First-principles data

[r2SCAN] rutile TiO2 [No. 136]: cell volume per atom = 10.4 Å³/atom; vs measured: volume = 10.41 Å³/atom (diffraction)